sodium copper nickel oxide Na4CuNi3O8 (space group #12); r²SCAN+U (remark: the magnetic order is undecided); net magnetization: 0.1 μ_B/atom
NbO(PO4) (space group C2); G0W0 with the Bethe-Salpeter equation (from r²SCAN) (remark: estimated for the indirect exciton, with the direct one at 4.55 eV); calculated optical bandgap at the G0W0/BSE level: 4.31 eV
Y-Rh compound YRh3 (space group #194); r2SCAN; density: 9.65 g/cm3; energy above the lowest-energy combination of other phases: -18 meV per atom; cohesive energy: 5.71 eV atom⁻¹; density of states at the Fermi level: 0.81 per eV per atom
K4V7SbO20 (space group Pc); r²SCAN+U (remark: the magnetic order is undecided); net magnetization: 0.1 μ_B/atom
CdBiO2I (space group #38); r²SCAN+rVV10; ΔHf: -1.2 eV atom⁻¹
CsLu2F7 (space group R-3m); r2SCAN; density: 6.34 g/cm3; energy above the lowest-energy combination of other phases: 85 meV per atom; cohesive energy: 5.61 eV atom⁻¹
cesium lithium mercury sulfide CsLiHg2S3 (space group #25); G0W0 with spin-orbit coupling; calculated VBM–CBM gap: 2.1 eV
perovskite FeCeO3; r2SCAN; density: 6.80 g/cm3; energy above the lowest-energy combination of other phases: 38 meV per atom; cohesive energy: 6.20 eV atom⁻¹; vs experimental value: density = 6.827 g/cm³ (perovskite, from unit-cell volume)
magnesium gold arsenide MgAu4As2 (space group #166); r2SCAN; net magnetization: 0.0 μ_B/atom
ScAsO4 (scandium arsenate) (space group #13); r2SCAN; ΔHf: -2.4 eV atom⁻¹
paraelectric antimony sulfide iodide; HSE06 with spin-orbit coupling; calculated VBM–CBM gap: 2.0 eV; vs experimental value: band gap = 1.88 eV
RbSnAs (space group P63mc); HSE06; calculated VBM–CBM gap: 0.8 eV
copper tin sulfide Cu4SnS5 (space group #82); r2SCAN; ΔHf: -0.4 eV atom⁻¹
calcium manganese arsenide CaMnAs2 (space group #11); r2SCAN; largest site-resolved magnetic moment: 3.83 μ_B; saturation magnetic polarisation Js: 0.00 T; magnitude of the spin polarization at the Fermi level: 0.0 %
Sn2Hf5Te2S10 (space group #12); r²SCAN+rVV10; ΔHf: -1.4 eV atom⁻¹
rubidium potassium silver fluoride Rb2KAgF6 (space group #14); r2SCAN; net magnetization: 0.0 μ_B/atom